First-principles data

At the PBE level, MgZrN2 (space group Fd-3m) shows a calculated band gap of 0.77 eV.
At the r²SCAN+rVV10 level, the potassium fluoride KF3 (space group I4/mcm) shows a calculated band gap of 3.00 eV.
At the GW (G0W0@r²SCAN) level, Dy2OS2 (space group P21/c) (remark: 4f levels left out) shows a calculated band gap of 4.11 eV.
According to r2SCAN, CaRuSiH (space group P4/nmm) has a calculated band gap of 0.00 eV.
At the r2SCAN level, the scandium titanium nickel carbide ScTiNi2C4 (space group P4mm) shows a calculated band gap of 0.00 eV.
According to r2SCAN, the titanium copper arsenide Ti5Cu3As6 (space group P-3m1) has a calculated band gap of 0.00 eV.
According to PBE, the strontium gold aluminum silicide SrAuAl2Si (space group I4mm) has a calculated band gap of 0.00 eV.
In experiments on LiBO2 (P21/c), the optical gap is 7.56 eV (vacuum-UV transmission cutoff). According to an optimally tuned hybrid, γ-lithium metaborate has a calculated band gap of 11.10 eV.